First-principles data

| compound | symmetry | system | measured | functional | remark | result |
|---|---|---|---|---|---|---|
| SbNS2Cl6 | Immm | - | - | evGW0@r2SCAN | - | calculated direct band gap 4.641 eV |
| Mg₂ScTaO₆ | R3 | - | - | HSE | - | E_f -3.16 eV per atom |
| Mn5Fe | Amm2 | - | - | HSE | - | D(E) averaged from about 0.2 eV below to about 0.2 eV above E_F 0.769 states/eV per atom |
| TiPt₂S₂Se₄ | P3m1 | external pressure of 0.5 GPa | - | HSE06+D3(BJ) | - | calculated electronic band gap 0.00 eV |
| NaScTe₂ | R3̄m | - | - | GGA-PBEsol | - | electron effective mass 0.56 m0 |
| Sc2Ti2BiSb | Cmmm | - | - | MACE-MPA-0 (machine-learned potential) | - | E_f -0.56 eV per atom |
| SrPtGe3 | I4mm | - | - | DFT-LDA | - | D(E) averaged from about 0.2 eV below to about 0.2 eV above E_F 0.331 states/eV per atom |
| Hf2RuPt3Si4 | P-4m2 | at 15 GPa | - | SG4 | - | volume per atom 14.6 Å3/atom |
| IrCo₃Ni | Imm2 | - | - | GGA-PBEsol | - | unit cell dimension a 2.553 Å; unit-cell edge length b 3.507 Å; lattice constant c 12.48 Å; density 12.71 g/cm3; mean NN distance 2.424 Å |
| C₁₂H₁₆NiO₂S₈ | P1̄ | external pressure of 2 GPa | - | GW (G₀W₀@PBEsol) | - | calculated direct band gap 1.499 eV |
| Na₂ThSb₂ | P3̄m1 | - | - | HSE | - | unit cell dimension a 4.755 Å; lattice constant c 8.054 Å; density 5.492 g/cm3; mean NN distance 3.098 Å; shortest bond length from Na to its first coordination sphere 3.068 Å; distance from Na to its farthest first-shell neighbor 3.368 Å |
| Ti₂Cr₃ | I4/mmm | - | - | SevenNet-0 (machine-learned potential) | without LO-TO splitting | ω_max(Γ) 276 cm^-1 |
| MgLaNO | Pca2₁ | - | - | GGA-PBEsol | doubtful | electron effective mass 1.50 m0 |
| HfZr3Pb2As2 | P-3m1 | P-3m1 order with 17% unlike pairs | - | mBEEF | doubtful: it includes the strain energy of another functional's geometry | E_f -0.73 eV per atom |
| BaCuPO₄ | I4̄ | - | - | GGA-PBEsol | - | electron effective mass 0.51 m0 |
| InGa₃P₂As₂ | R3m | external pressure of 8 GPa | - | HSE | doubtful: the cell isn't fully relaxed | calculated direct band gap 1.390 eV |
| PbSnZnSe₃ | I4mm | - | - | r2SCAN+SOC | - | volume per atom 26.2 Å3/atom |
| wurtz-kesterite Li₂ZnSnS₄ | - | - | band gap = 2.87 eV (powder, diffuse reflectance) | HSE06@PBE | - | calculated direct band gap 3.333 eV |
| ZrPd2O6 | P-31m | - | - | r²SCAN | - | electron effective mass 0.84 m0 |
| Al₅N₃P₂ | I4/mmm | - | - | GGA-PBEsol | - | volume per atom 11.8 Å3/atom |
| AlB₃N₄ | Amm2 | - | - | N12 | - | electron effective mass 0.65 m0 |
| C₂₂H₁₂S₂ | P2₁ | external pressure of 4 GPa | C22H12S2 (P21) at ambient pressure: volume = 10.66 Å³/atom (293 K, diffraction) | rVV10 | - | volume per atom 8.7 Å3/atom |
| Ba₄Co₄SiGe₃ | I4mm | +0.5% biaxial strain parallel to (001) | - | GGA-PBEsol | - | volume per atom 25.7 Å3/atom |
| VMoF₆ | R3̄ | - | - | HSE | - | volume per atom 14.0 Å3/atom |